Calculated properties

PbI₂ (space group C2/m, No. 12)
functional: r²SCAN+rVV10
min ω_opt(Γ): 20 cm⁻¹
highest Γ-point phonon frequency including LO–TO splitting: 118 cm⁻¹
smallest principal static dielectric constant: 14.78

HgGeF₆ (space group R3̄, No. 148)
functional: r2SCAN
mass density: 6.00 g/cm³
decomposition energy (negative if stable): -92 meV per atom
cohesive energy per atom: 3.48 eV per atom

Ba2CaMgPb2 (space group P-4m2)
functional: r2SCAN
total magnetic moment per atom: 0.00 μB per atom

TaScS₄ (space group P2/m, No. 10)
functional: optB86b-vdW
mass density: 4.71 g/cm³
decomposition energy (negative if stable): 34 meV per atom
DOS at E_F: 0.05 per eV per atom

CeCl₂F₂ (space group I4/mmm, No. 139)
functional: r²SCAN+rVV10
mass density: 3.02 g/cm³
decomposition energy (negative if stable): 123 meV per atom
cohesive energy per atom: 4.79 eV per atom

CsTaP₂O₈ (space group C2/m, No. 12)
functional: r2SCAN
formation energy per atom: -2.69 eV per atom

V₁₂P₇ (space group P6̄, No. 174)
functional: PBEsol
mean linear thermal expansion coefficient at 300 K (full QHA, PBEsol): 7.6 10⁻⁶/K
PBEsol thermal expansion mode cancellation ratio −α_neg/α_pos at 300 K: 0.0 %

ZrCaB₄ (space group P6/mmm, No. 191)
functional: PBEsol
formation energy per atom: -0.63 eV per atom

Sr2Ca6P (space group Fm-3m)
functional: r2SCAN
largest site-resolved magnetic moment: 0.07 μ_B
magnetization: 0.04 T
abs((N_↑ − N_↓)/(N_↑ + N_↓)) at E_F: 68 %

InHo₂Ge₂ (space group P4/mbm, No. 127)
functional: a learned potential, at 300 K with vibrations, on a structure that the potential relaxed and DFT didn't
mean atomic volume at T = 300 K from a machine-learned force field with lattice vibrations: 22.24 Å³/atom
experiment: volume 21.81 Å³/atom (120 K, diffraction)

Ru₃HfC (space group Pm3̄m, No. 221)
functional: r2SCAN
electron-phonon resistivity at 300 K: 12.4 μΩ·cm

TaPdCu₃Te₄ (space group Cm, No. 8)
functional: a learned potential, on a structure that the potential relaxed and DFT didn't
volume of the MLFF-optimized structure without DFT optimization: 23.48 Å³/atom
formation energy from a machine-learning potential on its own relaxed structure without DFT relaxation: -0.291 eV per atom
ML-potential decomposition energy (negative if stable, structure relaxed by the potential and not by DFT): 45 meV per atom

SrLi₂SiS₄ (space group I4̄2m, No. 121)
functional: r2SCAN
total magnetic moment per atom: 0.00 μB per atom

α-HC(NH₂)₂SnI₃ (space group Amm2, No. 38)
functional: r²SCAN+rVV10
total magnetic moment per atom: 0.00 μB per atom

SnK₂As₂ (space group Ibam, No. 72)
functional: r²SCAN, of the electrons alone, at long wavelengths
n_max − n_min: 0.606
index of refraction (n): 2.464

Fe₂ZrSi₂ (space group I4/mmm, No. 139)
functional: r2SCAN
largest site-resolved magnetic moment: 2.56 μ_B
magnetization: 0.00 T
abs((N_↑ − N_↓)/(N_↑ + N_↓)) at E_F: 0.0 %
magnetic energy difference ΔE = E_other − E_FM (lowest-energy other order): -14 meV per magnetic atom

In₂S₃ (space group P3̄m1, No. 164)
functional: optB86b-vdW
average volume per atom: 24.4 Å³/atom
experiment: In2S3 (R-3c): volume 21.83 Å³/atom (diffraction)

SrSiP₂O₈ (space group P3̄, No. 147), temperature: 300
functional: Boltzmann equation in PET-MAD (on a structure that the potential relaxed and DFT didn't)
Tr(κ_L)/3 at 300 K (BTE, ML interatomic potential): 4.30 W/m-K
lattice contribution to the thermal conductivity at 300 K, maximum over all directions (Boltzmann transport, machine-learnt potential): 5.40 W/m-K
lowest principal lattice thermal conductivity (LTC) at 300 K from a phonon BTE calculation with a machine learning potential (MLP): 2.00 W/m-K
lattice thermal conductivity anisotropy ratio κ_max/κ_min at 300 K (BTE, machine-learned potential): 2.74
directionally averaged lattice thermal conductivity κ_L of the isotopically pure crystal at 300 K from the phonon BTE with an ML potential: 4.30 W/m-K
average phonon broadening relative to mode frequency at 300 K from the BTE with a machine-learning force field: 2.7 %

InBi₂Se₄Cl (space group R3m, No. 160)
functional: r²SCAN+rVV10
m_e*: 0.26 m_e

AuYO₂ (space group R3̄m, No. 166)
functional: HSE06
calculated band gap E_g: 3.60 eV

CaS₂C₂N₂ (space group P4̄2₁m, No. 113)
functional: r2SCAN
remark: without LO-TO splitting
highest Γ-point phonon frequency: 2061 cm⁻¹

Ga₅PdCa₃ (space group P6̄2m, No. 189)
functional: r2SCAN
photon-energy span of the hyperbolic band: 0.00 eV
CIELAB chroma C*_ab: 7
L*: 80
color coordinate a*: 4
CIE b*: 5
minimum plasma energy over polarizations: 3.96 eV

MnMo₂B₄ (space group Immm, No. 71)
functional: r2SCAN
total magnetic moment per atom: 0.00 μB per atom

CrNi₂LiO₄ (space group P2/m, No. 10)
functional: r²SCAN+U
mass density: 5.64 g/cm³
decomposition energy (negative if stable): 66 meV per atom